Ag1 Co1 F6 K2 in Fm-3m; PET-OMat-S (machine-learned potential); average volume per atom: 15.4 Å³ per atom
Mo1 N4 Ti1 Zr2 in I-4m2; r²SCAN; average volume per atom: 11.0 Å³ per atom
Hf1 S4 Sn1 in P-3m1, (0001) biaxial strain, ε = +1.2%; vdW-DF-cx; average volume per atom: 22.6 Å³ per atom
Al1 As3 B1 Ga1 in P3m1, (0001) biaxial strain, ε = +1.6%; r²SCAN; average volume per atom: 20.3 Å³ per atom
PtNi3Si4 in Pm, -1.2% biaxial strain in the (010) plane; GFN1-xTB (tight binding) (remark: doubtful: it relaxed to a cell whose proportions differ from the given one's by over 8%); average volume per atom: 14.4 Å³ per atom
Re1 S1 Te3 W1 in P3m1; rev-vdW-DF2; average volume per atom: 23.5 Å³ per atom
Ag3 Co1 in P-6m2; GGA-PBE; average volume per atom: 16.2 Å³ per atom
B5N3As2 in R3m; PET-MAD-S 1.6 (machine-learned potential); average volume per atom: 8.8 Å³ per atom
Si7 Sn3 in R3m; r2SCAN+rVV10; average volume per atom: 24.1 Å³ per atom
B-Ta2O5 in C2/c, at 2 GPa; PET-OMat-S (machine-learned potential); average volume per atom: 12.2 Å³ per atom [observed: Ta2O5 (Pmmm) at ambient pressure: volume 12.73 Å³/atom (diffraction)]
Li2Cr3OsO8 in R3m; PBE+U; average volume per atom: 10.9 Å³ per atom
N5 Sc3 Y2 in C2/m, (100) biaxial strain, ε = +2%; r²SCAN; average volume per atom: 13.2 Å³ per atom
Ge3 Hf1 O8 in I4/mmm; MACE-MPA-0 (machine-learned potential); average volume per atom: 9.8 Å³ per atom
tetragonal diplatinum silicide; CHGNet 0.3.0 (machine-learned potential) (remark: doubtful); average volume per atom: 15.8 Å³ per atom [observed: volume 15.49 Å³/atom (diffraction)]
cubic perovskite KTO; DFT-LDA; average volume per atom: 12.3 Å³ per atom [observed: volume 12.69 Å³/atom (298 K, diffraction)]
cubic PTO in Pm-3m, initial space group: Pm-3m; PBE+U; average volume per atom: 12.7 Å³ per atom [observed: PbTiO3 (P4mm): volume 12.66 Å³/atom (90 K, diffraction)]
Ge1 Ni1 Pt1 Si1 in Pm, (001) biaxial strain, ε = -1.2%; PET-MAD-S 1.6 (machine-learned potential); average volume per atom: 14.1 Å³ per atom
Ge1 Pd1 Pt1 Si1 in Pm, under uniaxial strain of +2.4% in the [100] direction; r²SCAN; average volume per atom: 15.8 Å³ per atom
Cd5 S3 Se2 in R3m; GGA-PBEsol; average volume per atom: 26.1 Å³ per atom
BST50 (BaSrTi2O6) in Pm, under uniaxial strain of +3% in the [100] direction; GGA-PBE; average volume per atom: 13.0 Å³ per atom
C2 Ge1 Sn3 in Imm2; MACE-MPA-0 (machine-learned potential); average volume per atom: 20.0 Å³ per atom
BaCeO2F2 in R3m, -1% biaxial strain in the (10-10) plane; PET-OMat-S (machine-learned potential); average volume per atom: 16.8 Å³ per atom
Mo1 N2 Nb1 in P-3m1, (0001) biaxial strain, ε = +1%; r²SCAN; average volume per atom: 10.6 Å³ per atom
BaCaMn2Bi4 in P4mm; SevenNet-l3i5 (machine-learned potential) (remark: not the ground state); average volume per atom: 30.0 Å³ per atom